DFT results

Task: estimate the DFT-HSE06 result for ScZrIn (Cmcm).
Answer: calculated band gap 0.00 eV

Task: estimate the SCAN result for HfNi2P2 (I4/mmm).
Answer: calculated band gap 0.00 eV

Q: What does PET-OMat-S (machine-learned potential) give for Zn$_3$HfTi$_2$N$_6$ (C2/m, no. 12)?
A: The formation energy is -0.83 eV per atom.

Task: estimate the DFT-PBEsol result for Cu$_2$Ag$_2$Al (I4/mmm, no. 139).
Answer: bulk modulus 132 GPa

Q: What does AM05 give for SrAuAs (P6$_3$/mmc, no. 194)?
A: The calculated band gap is 0.00 eV.

Task: estimate the DFT-PBEsol result for PdAu$_2$In (P4/mmm, no. 123).
Answer: volume 17.0 Å³ per atom

Task: estimate the DFT-PBEsol result for LaAgAu3 (Imm2).
Answer: formation energy -0.48 eV per atom

Task: estimate the DFT (LDA) result for TiSnPtS$_6$ (R3, no. 146) (ε$_{biax}$ = -2.4% in the (0001) plane).
Answer: volume 19.3 Å³ per atom

Q: What does mBJ give for Al$_2$CO (R$\bar{3}$m, no. 166)?
A: The calculated smallest direct gap is 1.715 eV.

Q: What does DFT-r2SCAN give for Ru$_2$CuAl$_3$ (Cmmm, no. 65)?
A: The density is 7.315 g/cm³, the mean distance to the nearest neighbour is 2.537 Å, the lattice constant a is 4.128 Å, the lattice constant b is 12.51 Å, the lattice constant c is 3.047 Å and the mean distance from the Cu site to its 14 nearest neighbours is 2.745 Å.

Task: estimate the PET-OMat-S (machine-learned potential) result for ordered Sn$_{0.2}$Ge$_{0.8}$ (Imma, no. 74) (ε$_{biax}$ = +2.4% in the (100) plane).
Answer: lowest optical phonon at the zone centre (negative if imaginary) 45.82 cm⁻¹

Task: estimate the MS1 result for Pd$_3$Au (I4/mmm, no. 139) (under an applied pressure of 8 GPa).
Answer: calculated band gap 0.00 eV

Task: estimate the DFT-HSE06 result for ordered Mg$_{0.2}$Zn$_{0.8}$S$_{0.8}$Se$_{0.2}$ (R3m, no. 160) (in the unit cell of CdZn$_4$S$_4$Se).
Answer: calculated band gap 2.81 eV

Task: estimate the DFT-r2SCAN result for LaLuCu$_2$O$_2$Se$_2$ (P4mm, no. 99) ((100) plane strained biaxially by +2%, remaining dimensions unchanged).
Answer: lowest optical phonon at the zone centre (negative if imaginary) 34.01 cm⁻¹

Task: estimate the vdW-DF-cx+U result for ordered BeCdZn$_{0.5}$Hg$_{0.5}$S$_3$ (Cm, no. 8) (remark: doubtful: it includes the strain energy of another functional's geometry).
Answer: energy of mixing from BeCdHgS3 and BeCdZnS3 in the P3m1 structure -0.609 meV/atom

Q: What does HISS give for WB (I4$_1$/amd, no. 141) (in the unit cell of VB)?
A: The calculated band gap is 0.00 eV.
In the lab, unstrained WB (I41/amd) shows a band gap of 0 eV (a metal, no gap).

Q: What does HISS give for CoInSi (P2$_1$/m, no. 11) (ε$_{biax}$ = +3% in the (010) plane) (remark: without LO-TO splitting)?
A: The highest zone-center phonon frequency is 425 cm⁻¹.

Task: estimate the r2SCAN+D3(BJ) result for CO$_2$ (Pnma, no. 62) (under an applied pressure of 1 GPa).
Answer: lowest optical phonon at the zone centre (negative if imaginary) 53.59 cm⁻¹

Task: estimate the optPBE-vdW result for YSeH (P6$_3$/mmc, no. 194).
Answer: volume 17.0 Å³ per atom

Task: estimate the r2SCAN+rVV10+SOC result for AgCuAl2Te4 (I-4).
Answer: volume 28.6 Å³ per atom

Task: estimate the HISS+SOC result for MgPd2Cu (Fm-3m).
Answer: bulk modulus 123 GPa

Q: What does DFT-PBEsol give for MgCu$_2$GeTe$_4$ (I$\bar{4}$2m, no. 121)?
A: The elastic constant C44 is 25.96 GPa, the Poisson's ratio (Hill average) is 0.332, the longitudinal speed of sound in a polycrystal is 3.764 km/s, the transverse speed of sound in a polycrystal is 1.888 km/s and the elastic Debye temperature is 208.0 K.

Task: estimate the DFT-HSE06 result for θ-Al2O3 (C2/m) (-1% uniaxial strain along [010]).
Answer: calculated smallest direct gap 6.948 eV
As measured, unstrained Al2O3 (R-3c) has a band gap of 9.0 eV.

Q: What does DFT-r2SCAN give for MgZr$_2$Au$_3$ (P4/mmm, no. 123)?
A: The density of states within about 0.2 eV of the Fermi level is 0.760 states/eV per atom.

Q: What does DFT-PBEsol give for Ge3P2As (C2/m)?
A: The formation energy is 0.01 eV per atom.

Q: What does DFT-r2SCAN give for Ru$_4$RhAg (P$\bar{6}$m2, no. 187)?
A: The resistivity at 300 K is 15.1 μΩ cm.

Q: What does WC give for SnSi$_5$ (I$\bar{4}$m2, no. 119) (+1.5% [001] uniaxial strain)?
A: The calculated smallest direct gap is 0.294 eV.

Q: What does MS1 give for Pt2Zn2Si (P-3m1) (on the lattice of Pt2Zn2Ge)?
A: The density of states within about 0.2 eV of the Fermi level is 0.320 states/eV per atom.

Task: estimate the TM result for Sc$_6$As$_3$TeSe$_2$ (C2/m, no. 12).
Answer: volume 21.0 Å³ per atom

Q: What does PET-OMat-S (machine-learned potential) give for TiRhCuSn (F$\bar{4}$3m, no. 216)?
A: The formation energy is -0.44 eV per atom.

Task: estimate the DFT (LDA) result for HgGe$_2$Sn$_2$Te$_5$ (Imm2, no. 44).
Answer: calculated band gap 0.00 eV

Q: What does DFT-PBEsol give for VPtGa (P6$_3$/mmc, no. 194) (remark: not the ground state; doubtful)?
A: The density of states within about 0.2 eV of the Fermi level is 1.051 states/eV per atom.